DFT results

| crystal | space group | case | method | remark | highest-frequency Γ mode without LO–TO splitting [cm^-1] | measured |
|---|---|---|---|---|---|---|
| V$_{2}$WIn | P4/mmm, #123 | - | HSE06 hybrid DFT | doubtful: a missing or small moment may come from starting with too little spin, or none; without LO-TO splitting | 284 | - |
| ZnO | P3m1 | +2.4% biaxial strain in the (0001) plane, other dimensions held | PET-OMat-S (machine-learned potential) | without LO-TO splitting | 494 | ZnO (P63mc): highest zone-centre phonon = 552 cm⁻¹ (the silent B1 mode, at 10 K, by inelastic neutron scattering, on a single crystal) |
| La3Se2SF3 | R32 | - | PET-MAD-S 1.6+D3(BJ) (machine-learned potential) | without LO-TO splitting | 337 | - |
| Sr$_{4}$S$_{3}$O | C2/m, #12 | - | r2SCAN meta-GGA | without LO-TO splitting | 310 | - |